DFT results

| formula | symmetry | case | theory | remark | result | experimental value |
|---|---|---|---|---|---|---|
| Ag2CdSiS2Te2 | Fmm2 | - | PET-OMAD-S (machine-learned potential) | - | Voigt–Reuss–Hill shear modulus 15.02 GPa; isotropic Young's modulus in the Voigt–Reuss–Hill (VRH) scheme 41.09 GPa; Γ-point frequency of the computational cell's topmost phonon branch 444.2 cm⁻¹; ν_H 0.368; polycrystalline longitudinal elastic wave velocity v_l 3.643 km/s; transverse sound velocity v_t of the polycrystalline aggregate 1.663 km/s | - |
| TaMo6 | R-3m | -2% biaxial strain in the (0001) plane | MACE-MPA-0 (machine-learned potential) | without LO-TO splitting | top zone-centre optical mode 234 cm⁻¹ | - |
| tetragonal WGe2 | I4/mmm, no. 139 | ε_[110] = +0.5%, uniaxial | r²SCAN | - | lowest zone-center optical phonon frequency (negative if imaginary) 162.7 cm⁻¹ | - |
| orthorhombic InTeS | Cmcm, no. 63 | - | TM | - | D(E) averaged from about 0.2 eV below to about 0.2 eV above E_F 0.220 states/eV per atom | - |
| trigonal K2AgIrH6 | P-3m1, no. 164 | - | rev-vdW-DF2 | - | Voigt–Reuss–Hill shear modulus 11.88 GPa; isotropic Young's modulus in the Voigt–Reuss–Hill (VRH) scheme 30.48 GPa; C11 37.44 GPa; C12 12.17 GPa; C13 0.37 GPa | - |
| MgScMoO4 | Imma | - | HSE06 | - | computed band gap 0.00 eV | - |
| cubic Cs2NaFeCl6 | - | under +0.75% shear between [001] and [110] | revTPSS | - | maximum local spin moment 3.919 Bohr magnetons | unstrained Cs2NaFeCl6 (Fm-3m): ordered moment 3.4 μB (for Fe, 1.5 K, neutron powder diffraction) |
| trigonal Ca2IrZn6 | P-3m1, no. 164 | - | SOGGA | - | cell volume per atom 17.3 Å^3/atom | - |
| orthorhombic Ba2BiInS5 | Cmc2_1, no. 36 | - | r2SCAN+rVV10 | - | formation enthalpy -1.58 eV per atom | - |
| orthorhombic Mg2Co3In | Cmmm, no. 65 | with the lattice vectors of Mg2Rh3In | GGA-PBEsol | doubtful | D(E) averaged from about 0.2 eV below to about 0.2 eV above E_F 1.500 states/eV per atom; spin polarization around the Fermi energy -48.26 %; maximum local spin moment 0.883 Bohr magnetons | - |
| La2PtPdP2 | P-6m2 | -2% biaxial strain in the (0001) plane | r²SCAN | - | cell volume per atom 20.8 Å^3/atom | - |
| tetragonal AgCuAl2S4 | I-4, no. 82 | - | r²SCAN | - | electron effective mass m* 0.24 mₑ | - |
| trigonal KCdSbCl6 | P312, no. 149 | (0001) in-plane biaxial strain of -3%, no out-of-plane cell relaxation | SCAN | - | computed smallest valence-to-conduction band gap at the same k-point 3.652 eV | - |
| orthorhombic PtSn4 | Ccce, no. 68 | - | r²SCAN | - | D(E) averaged from about 0.4 eV below to about 0.4 eV above E_F 0.315 states/eV per atom | - |
| trigonal Ti3TaGe2 | P-3m1, no. 164 | - | WC | - | D(E) averaged from about 0.2 eV below to about 0.2 eV above E_F 0.632 states/eV per atom | - |
| trigonal CaCoPtO6 | P312, no. 149 | - | optB88-vdW | - | net magnetization 0.32 μB per atom | - |
| cubic Ta3Ir | Pm-3n, no. 223 | - | HISS+SOC | - | computed band gap 0.00 eV | band gap 0 eV (A15, a metal, no gap) |
| ZnO | P42/mnm | - | r²SCAN | - | unit cell dimension a 5.513 Å; c 3.249 Å; density 5.474 g/cc; ⟨d_NN⟩ 1.939 Å | ZnO (zincite, P63mc): density 5.606 g/cm³ |
| MoSi2-type Ti2Pd | I4/mmm, no. 139 | (110) in-plane biaxial strain of +1.5%, no out-of-plane cell relaxation | GGA-PBEsol | - | D(E) averaged from about 0.2 eV below to about 0.2 eV above E_F 0.647 states/eV per atom; Fermi-surface average of v_F 4.022 10⁵ m/s; strain energy 7.401 meV atom⁻¹; direction-averaged in-plane stress σ_ip (positive for tension) 4.859 GPa | - |
| In2B4As3Sb3 | P3m1 | - | HSE06 | - | D(E) averaged from about 0.4 eV below to about 0.4 eV above E_F 0.030 states/eV per atom | - |
| ZrGeTe | P4/nmm | - | HSE06 | - | lowest zone-center optical phonon frequency (negative if imaginary) 85.88 cm⁻¹ | - |
| orthorhombic RbPSSe2 | Immm, no. 71 | - | r²SCAN | - | lowest zone-center optical phonon frequency (negative if imaginary) 30.81 cm⁻¹ | - |
| trigonal W2TiSiC4 | P3m1, no. 156 | - | HISS | without LO-TO splitting | top zone-centre optical mode 779 cm⁻¹ | - |
| tetragonal Mg2SeS | P4/nmm, no. 129 | 2/2 SL | r²SCAN | - | computed band gap 2.88 eV | - |